compound & symmetry & case & measured & functional & remark & bulk modulus [GPa] \\
\hline
Mg$_{3}$ZrIr$_{4}$ & P4/mmm & - & - & SevenNet-0 (machine-learned potential) & - & 141 \\
Ca4La3YZn4 & Cm & - & - & PBEsol & doubtful: it relaxed to a cell whose proportions differ from the given one's by over 8% & 33 \\
NaLi2As & R3m & - & - & MACE-MPA-0 (machine-learned potential) & - & 26 \\
Li3Ag2HgAt6 & P31m & - & - & PET-MAD-S 1.6 (machine-learned potential) & - & 18 \\
GeSbS3 & R-3 & - & - & SevenNet-l3i5+D3(BJ) (machine-learned potential) & - & 31 \\
ScWN$_{3}$ & P2$_{1}$/m & - & - & PBEsol & - & 98 \\
TiNiSb & P4/nmm & - & - & SevenNet-l3i5 (machine-learned potential) & - & 123 \\
CdHg$_{4}$S$_{2}$Se$_{3}$ & Imm2 & - & - & PET-MAD-S 1.6 (machine-learned potential) & - & 49 \\
Co$_{2}$SbAsSe$_{2}$ & P2$_{1}$ & - & - & PBEsol & - & 133 \\
Cs$_{4}$Ca$_{2}$MgZnAs$_{4}$ & I$\bar{4}$2m & - & - & PET-OMat-S (machine-learned potential) & - & 18 \\
GaGe$_{2}$P & I$\bar{4}$2d & - & - & PET-OMat-S (machine-learned potential) & - & 59 \\
TaNb$_{2}$N$_{3}$ & R32 & - & - & PBEsol & - & 347 \\
BiSbSSe$_{2}$ & C2/m & - & - & rVV10 & - & 39 \\
Mg3Zn2 & P-3m1 & - & - & PBEsol & - & 49 \\
In5P2As2Sb & Imm2 & - & - & PBEsol & - & 56 \\
zinc-blende BeSe & F$\bar{4}$3m & 5 GPa & BeSe (zinc blende (B3), F-43m) at ambient pressure: bulk modulus = 92.2 GPa (powder, 300 K) & AFQMC & - & 98 \\
Hg5SSe4 & R3m & - & - & PBEsol & - & 53 \\
Al4PAs3 & Pm & - & - & GFN1-xTB (tight binding) & - & 68 \\
In$_{2}$GaAlSbAs$_{2}$P & Cm & - & - & SevenNet-l3i5 (machine-learned potential) & - & 52 \\
Mo$_{2}$NiRh & Pmm2 & - & - & PBEsol & - & 280 \\
BeCd$_{2}$S$_{2}$Se & Imm2 & - & - & PBEsol & - & 66 \\
LaMn$_{2}$Ga$_{2}$ & I4/mmm & - & - & PET-OMat-S (machine-learned potential) & not the ground state & 46 \\
OsNi$_{5}$ & Cmmm & - & - & MACE-MPA-0 (machine-learned potential) & - & 233 \\
TiSiO$_{4}$ & I$\bar{4}$m2 & - & - & MACE-MPA-0 (machine-learned potential) & - & 207 \\
SrRhSn & P4/nmm & - & - & PBEsol & - & 52 \\
Y2Ga3N5 & Imm2 & - & - & r2SCAN & - & 147 \\
ordered Hf$_{0.5}$Ti$_{0.5}$Al$_{2}$ & F$\bar{4}$3m & - & - & HSE06 & - & 123 \\
Pb$_{4}$SeS$_{2}$Te & Cmmm & - & - & MACE-MPA-0 (machine-learned potential) & - & 44 \\
NiAuAgIn$_{2}$ & P3m1 & - & - & MACE-MPA-0 (machine-learned potential) & - & 76 \\
Sc3In2N5 & I4/mmm & - & - & r2SCAN & - & 200 \\
LaBiO2S & I4mm & - & - & PBEsol & - & 78 \\
MgZnGeS4 & I-4 & - & - & PET-OMat-S+D3(BJ) (machine-learned potential) & - & 44 \\